Simulation summary

| formula | symmetry | functional | result | experimental value |
|---|---|---|---|---|
| Cs2TlScCl6 | Fm-3m | r2SCAN | electron effective mass 7.72 m_0 | - |
| Zn2GaTaN4 | I-42m | HSE06 | calculated lowest direct bandgap 3.58 eV | - |
| Ca2H2O | P-3m1, no. 164 | HSE06+D3 | calculated electronic band gap 3.1 eV | - |
| NaLi3Zn2I8 | R-3m, no. 166 | r2SCAN+rVV10 | magnetic moment per atom 0.0 μ_B/atom | - |
| LiNbO3-type MgTiO3 | R3c | HSE06 | calculated lowest direct bandgap 5.31 eV | MgTiO3 (R-3): band gap 3.7 eV (298 K) |
| CsAu4P4 | I-4m2, no. 119 | PBEsol | cell volume per atom 23 Å^3/atom | - |
| HfSb | Cmcm | r2SCAN | cell volume per atom 23 Å^3/atom | - |
| TiNb2Au2 | I4mm, no. 107 | r2SCAN | formation energy per atom -0.3 eV atom⁻¹ | - |
| ScBe2C2 | P-3m1, no. 164 | r2SCAN | magnetic moment per atom 0.0 μ_B/atom | - |
| LaBN2 | R-3m, no. 166 | r2SCAN | cell volume per atom 17 Å^3/atom | LaBN2 (P-1): volume 12.64 Å³/atom (diffraction) |
| LuAgTe2 | I4_1/amd, no. 141 | HSE06 | calculated electronic band gap 0.8 eV | - |
| Ti2Ta2Cu3 | P6/mmm, no. 191 | PBE | formation energy per atom 0.0 eV atom⁻¹ | - |